DFT results

Calculations on LiF (P4$_2$/mnm, tetragonal) (compare: structure) with PBEsol yield a volume calculated with the PBEsol functional of 10.44 Å3/atom and a PBEsol formation enthalpy ΔH$_f$ at 0 K of -2.926 eV per atom. When LiF (Fm-3m) is measured, the volume is 8.17 Å³/atom (diffraction) and the formation enthalpy is -617 kJ/mol (298 K). With PBEsol, we obtain for CaMgPb2 (Fm-3m) (compare: mixture) a volume calculated with the PBEsol functional of 26.99 Å3/atom and a PBEsol formation enthalpy ΔH$_f$ at 0 K of -0.324 eV per atom. With PBEsol, we obtain for SrAg$_4$As$_2$ (R$\bar{3}$m, rhombohedral) (compare: mixture) a volume calculated with the PBEsol functional of 20.09 Å3/atom and a PBEsol formation enthalpy ΔH$_f$ at 0 K of -0.328 eV per atom. With PBEsol, we obtain for Ca2Sn5Sb (P4/mmm) (compare: mixture) a volume calculated with the PBEsol functional of 25.88 Å3/atom and a PBEsol formation enthalpy ΔH$_f$ at 0 K of -0.447 eV per atom. With PBEsol, we obtain for NdNiAs (P6$_3$/mmc, hexagonal) (compare: mixture) (remark: 4f levels left out) a volume calculated with the PBEsol functional of 19.01 Å3/atom and a PBEsol formation enthalpy ΔH$_f$ at 0 K of -1.065 eV per atom. Calculations on AcNiSb (P6$_3$/mmc, hexagonal) (compare: mixture) with PBEsol yield a volume calculated with the PBEsol functional of 24.79 Å3/atom and a PBEsol formation enthalpy ΔH$_f$ at 0 K of -0.819 eV per atom. Calculations on Li3Cu2SbO6 (C2/c) (compare: mixture) with PBEsol yield a volume calculated with the PBEsol functional of 9.66 Å3/atom, a PBEsol formation enthalpy ΔH$_f$ at 0 K of -1.432 eV per atom and a largest atomic magnetic moment calculated with the PBEsol functional of 0.31 μ_B. With PBEsol, we obtain for LaPt$_3$ (Pm$\bar{3}$m, cubic) (compare: elements) a volume calculated with the PBEsol functional of 18.10 Å3/atom and a PBEsol formation enthalpy ΔH$_f$ at 0 K of -0.805 eV per atom. As measured, LaPt3 (Pm-3m) has a volume of 16.91 Å³/atom (diffraction). Calculations on RuCu$_4$Al$_7$ (R$\bar{3}$m, rhombohedral) (compare: mixture) with PBEsol yield a volume calculated with the PBEsol functional of 14.29 Å3/atom and a PBEsol formation enthalpy ΔH$_f$ at 0 K of -0.290 eV per atom. With PBEsol, we obtain for ErInTe$_2$ (R$\bar{3}$m, rhombohedral) (compare: elements) (remark: 4f levels left out) a volume calculated with the PBEsol functional of 31.51 Å3/atom and a PBEsol formation enthalpy ΔH$_f$ at 0 K of -0.923 eV per atom. Calculations on K$_2$TaSbO$_6$ (Fm$\bar{3}$m, cubic) (compare: mixture) with PBEsol yield a volume calculated with the PBEsol functional of 12.57 Å3/atom and a PBEsol formation enthalpy ΔH$_f$ at 0 K of -2.182 eV per atom. Calculations on UO$_2$(SO$_4$) (P4$_2$/m, tetragonal) (compare: structure) with PBEsol yield a volume calculated with the PBEsol functional of 16.49 Å3/atom and a PBEsol formation enthalpy ΔH$_f$ at 0 K of -2.214 eV per atom. In the lab, UO2(SO4) (phase not stated) shows a formation enthalpy of -1888 kJ/mol (298 K). In the lab, UO2(SO4) (P21/c) shows a volume of 15.08 Å³/atom (diffraction). Calculations on Sc2ZrIn (P4/mmm) (compare: mixture) with PBEsol yield a volume calculated with the PBEsol functional of 21.73 Å3/atom, a PBEsol formation enthalpy ΔH$_f$ at 0 K of -0.295 eV per atom and a largest atomic magnetic moment calculated with the PBEsol functional of 0.00 μ_B. Calculations on CaY$_2$C$_6$ (C2/m, monoclinic) (compare: mixture) with PBEsol yield a volume calculated with the PBEsol functional of 13.85 Å3/atom and a PBEsol formation enthalpy ΔH$_f$ at 0 K of -0.126 eV per atom. With PBEsol, we obtain for RhIr3B (P3m1) (compare: mixture) a volume calculated with the PBEsol functional of 12.50 Å3/atom and a PBEsol formation enthalpy ΔH$_f$ at 0 K of -0.106 eV per atom. Calculations on CaCu4P2 (R-3m) (compare: structure) with PBEsol yield a volume calculated with the PBEsol functional of 14.35 Å3/atom and a PBEsol formation enthalpy ΔH$_f$ at 0 K of -0.450 eV per atom. Calculations on SrCoSi$_3$ (I4mm, tetragonal) (compare: mixture) with PBEsol yield a volume calculated with the PBEsol functional of 16.42 Å3/atom and a PBEsol formation enthalpy ΔH$_f$ at 0 K of -0.505 eV per atom. Calculations on CaBeGe (P4/nmm, tetragonal) (compare: mixture) with PBEsol yield a volume calculated with the PBEsol functional of 18.13 Å3/atom and a PBEsol formation enthalpy ΔH$_f$ at 0 K of -0.426 eV per atom. Calculations on BaIr2P2 (I4/mmm) (compare: structure) with PBEsol yield a volume calculated with the PBEsol functional of 19.40 Å3/atom and a PBEsol formation enthalpy ΔH$_f$ at 0 K of -0.899 eV per atom. As measured, it has a volume of 19.58 Å³/atom (diffraction). With PBEsol, we obtain for SrNiSb (P$\bar{6}$m2, hexagonal) (compare: mixture) a volume calculated with the PBEsol functional of 24.50 Å3/atom and a PBEsol formation enthalpy ΔH$_f$ at 0 K of -0.644 eV per atom. With PBEsol, we obtain for YNi$_2$RhPt$_2$ (Cmmm, orthorhombic) (compare: mixture) a volume calculated with the PBEsol functional of 15.63 Å3/atom, a PBEsol formation enthalpy ΔH$_f$ at 0 K of -0.528 eV per atom and a largest atomic magnetic moment calculated with the PBEsol functional of 0.00 μ_B. Calculations on BaAl$_2$ (Fd$\bar{3}$m, cubic) (compare: elements) with PBEsol yield a volume calculated with the PBEsol functional of 24.62 Å3/atom and a PBEsol formation enthalpy ΔH$_f$ at 0 K of -0.256 eV per atom. With PBEsol, we obtain for δ-TaN (compare: structure) a volume calculated with the PBEsol functional of 10.47 Å3/atom and a PBEsol formation enthalpy ΔH$_f$ at 0 K of -1.044 eV per atom. In experiments on TaN (P6/mmm), the volume is 11.28 Å³/atom (diffraction). In experiments on TaN (phase not stated), the formation enthalpy is -58.2 kcal/mol (298 K). With PBEsol, we obtain for BiSn$_2$Te$_2$ (R3m, rhombohedral) (compare: mixture) a volume calculated with the PBEsol functional of 30.66 Å3/atom and a PBEsol formation enthalpy ΔH$_f$ at 0 K of -0.093 eV per atom.